Simulation summary

Crystal; Symmetry; Case; Functional; Remark; Result; lab value
PbZnTe2; Pmn2_1; -; rev-vdW-DF2; -; mean atomic volume 34 A^3/atom; -
AgInI4; R-3m; -; MACE-MPA-0 (machine-learned potential); doubtful: it includes the strain energy of another functional's geometry; E_form -0.4 eV/atom; -
low quartz (SiO2); -; -; PBE; doubtful; hole effective mass m_h* harmonically averaged over directions 3.443 m_e; -
SiGe; P3m1; under biaxial strain of +3.6% in the (0001) plane; PBEsol; without LO-TO splitting; highest phonon wavenumber at q = 0 (without LO–TO splitting) 436 cm⁻¹; Si0.5Ge0.5 (diamond-type random alloy, Fd-3m): highest zone-centre phonon 490 cm⁻¹ (film, 300 K, Raman scattering)
ZrWO5; Pmn2_1; under biaxial strain of +3.6% in the (010) plane; PBEsol; doubtful: the cell's symmetry or starting geometry may have kept it from a lower structure; mean atomic volume 15 A^3/atom; -
Ti6CN5; C2/m; -; LAK; -; density of states within about 0.4 eV of the Fermi energy 0.351 states/eV per atom; -
Cs2ZrWCl6; P-3m1; -; PBE; -; mean atomic volume 29 A^3/atom; -
HfTiSe4; P-4m2; -; PBEsol; -; mean atomic volume 22 A^3/atom; -